Simulation summary

HSE gives K2Li2SnSe4 (C2/m) a volume of 25 Å³ per atom.

r²SCAN predicts that Al3As2Sb (P3m1) has a volume of 25 Å³ per atom.

WC predicts that Ga2AlP2As (I-4m2) (pressurized to 1 GPa) has a volume of 21 Å³ per atom.

LDA predicts that MgCaRh2Ge2 (P4mm) has a volume of 18 Å³ per atom.

GGA-PBEsol gives Li4RaSb2 (R-3m) ((0001) biaxial strain, ε = +1%) a volume of 25 Å³ per atom.

As measured, KHO (P21/c) has a volume of 14.04 Å³/atom (diffraction). mBEEF gives KHO (Cmc21) a volume of 14 Å³ per atom.

LDA gives Rb2Zn2AsSb (P-6m2) a volume of 29 Å³ per atom.

r²SCAN gives Mn3Pb (P63/mmc) (remark: doubtful) a volume of 18 Å³ per atom.

PET-OMAD-S (machine-learned potential) gives InGaN2 (P3m1) (pressurized to 3 GPa) a volume of 13 Å³ per atom.

GGA-PBEsol predicts that CsRb3HFBr2 (Pm) has a volume of 33 Å³ per atom.

r2SCAN+SOC gives TiPdCu (I4mm) a volume of 14 Å³ per atom.

r²SCAN predicts that D022 WNi3 has a volume of 12 Å³ per atom.

r2SCAN+SOC gives NiRh2Zn3 (P4/mmm) a volume of 13 Å³ per atom.

r²SCAN gives InAlBP3 (P3m1) a volume of 19 Å³ per atom.

HSE predicts that NbMnRuIr (F-43m) (+1% biaxial strain in the (111) plane) has a volume of 15 Å³ per atom.

r²SCAN gives GaY2BP4 (Pm) a volume of 19 Å³ per atom.

r²SCAN predicts that BaSr3Cl4F4 (I4mm) has a volume of 23 Å³ per atom.

PET-OMAD-S (machine-learned potential) predicts that WVSiGe (Pmm2) has a volume of 14 Å³ per atom.

HSE gives MoZr2C3 (P3m1) a volume of 15 Å³ per atom.

SCAN+rVV10 gives NbPt (Amm2) (+1% uniaxial strain parallel to [001]) a volume of 16 Å³ per atom.

r²SCAN predicts that Rb2NaBeF6 (Fm-3m) has a volume of 14 Å³ per atom.

GGA-PBEsol predicts that V6IrCo (Pm-3) has a volume of 13 Å³ per atom.

Experiment gives MgGeO3 (C2/c) a volume of 10.88 Å³/atom (293 K, diffraction). PET-MAD-S 1.6+D3(BJ) (machine-learned potential) gives CaIrO3-type MgGeO3 a volume of 9 Å³ per atom.

PET-OMAD-S (machine-learned potential) predicts that Al5P4Sb (I-4) has a volume of 22 Å³ per atom.